Q: What does RPBE give for the (111) surface of L12 MnPt3 (space group Pm-3m)?
A: The RPBE-calculated hydrogen adsorption energy ΔE_H* is -0.38 eV, the ΔE_CH$_3$* (RPBE) is 0.74 eV and the H adsorption energy minus CH$_3$ adsorption energy (RPBE) is -1.12 eV.

Task: estimate the r2SCAN+rVV10 result for the (110) face of Ca$_5$Si$_2$N$_6$ (space group C2/c).
Answer: E$_{surf}$ 1.3 J/m²

Q: What does r²SCAN give for BeAl2O4 (space group Pnma)?
A: The theoretical density is 3.71 g/cm3, the energy above the lowest-energy combination of other phases is -16 meV per atom and the cohesion energy is 6.42 eV atom⁻¹.
As measured, it has a density of 3.65 g/cm³ (chrysoberyl).

Q: What does the study of a defect (r2SCAN, against HSE06's band edges) give for a Pb-on-Bi substitution in Bi$_4$O$_4$Se$_3$ (space group Amm2)?
A: The defect formation energy E$_f$ (E$_F$ at midgap, most favorable chemical potentials) is -0.42 eV.

Task: estimate the r²SCAN result for the (10$\bar{1}$1) face of Ga$_{35}$FeN$_{36}$ (space group P3m1).
Answer: E$_{surf}$ 2.7 J/m²

Q: What does r²SCAN give for Y2Pt2In (space group P4/mbm)?
A: The theoretical density is 10.32 g/cm3, the cohesion energy is 5.59 eV atom⁻¹ and the density of states at the Fermi level is 0.57 per eV per atom.

Task: estimate the r²SCAN result for the (101) face of scheelite WCaO$_4$.
Answer: E$_{surf}$ 0.7 J/m²

Q: What does HSE give for TaO$_2$ (space group I4$_1$/a) (without spin polarization)?
A: The calculated minimum direct energy gap is 1.55 eV and the theoretical density is 10.10 g/cm3.
Measurements on TaO2 (P42/mnm) find a band gap of 0.3 eV (film, spectroscopic ellipsometry). Measurements on TaO2 (phase not stated) find a density of 10 g/cm³ (tetragonal).